CrNbCSi in R3m, (0001) plane strained biaxially by +2% by WC → magnetic moment 0.10 μB per atom
lanthanum bismuth aluminum oxide LaBiAl<sub>2</sub>O<sub>6</sub> in I-42m by PBEsol (remark: doubtful) → hole mass (harmonic mean over directions) 1.429 m_e
tin bismuth indium telluride SnBiInTe<sub>4</sub>, atomically thin sheet, biaxially strained in plane by +1.5% by PBE → mean distance to the nearest neighbour 3.076 Å, height between the outermost atoms 10.80 Å, shortest distance from In to its first shell of neighbours 2.935 Å, longest distance from In to its first shell of neighbours 3.248 Å
CoIrAl<sub>2</sub> intermetallic in P4/mmm by PBE → density of states within about 0.2 eV of the Fermi level 0.280 states/eV per atom, mean Fermi velocity 4.485 10⁵ m/s, spin polarisation near the Fermi level 33.11 %, largest spin moment on one atom 0.369 μB
lanthanum aluminum oxide LaAlO<sub>3</sub> in I4/mcm, ε_[001] = -3%, uniaxial by PBE (remark: without LO-TO splitting) → highest zone-center phonon 762 cm⁻¹
La2NiSnO6 in P4/mmm, at 6 GPa by PBEsol → calculated band gap 0.00 eV
barium lead zirconium oxide BaPbZr<sub>2</sub>O<sub>6</sub> in Pmm2, ε_[001] = +3%, uniaxial by vdW-DF → volume 15.8 Å³ per atom
simple cubic Si by PET-MAD-S 1.6 (machine-learned potential) → volume 15.7 Å³ per atom; vs observed: Si (Fd-3m): volume = 20.02 Å³/atom (diffraction)
cobalt nickel silicide Co<sub>3</sub>NiSi<sub>4</sub> in R3, (0001) plane strained biaxially by +3% by WC → density of states within about 0.2 eV of the Fermi level 0.403 states/eV per atom, energy relative to the unstrained cell 24.79 meV/atom, mean in-plane stress, positive in tension 11.72 GPa
Sb2Se2Te, sheet, +2.25% uniaxial strain in its plane, at right angles to a shortest lattice vector, other dimensions held by HSE06@PBE → ionization energy 5.77 eV
LiSbTe<sub>2</sub> in Pmma by LDA → density of states within about 0.4 eV of the Fermi level 0.222 states/eV per atom, energy relative to the P-3m1 order 59.43 meV/atom
indium gallium phosphide In<sub>3</sub>Ga<sub>2</sub>P<sub>5</sub> in I-4m2, ε_[100] = -2.4%, uniaxial by GFN1-xTB (tight binding) → volume 24.3 Å³ per atom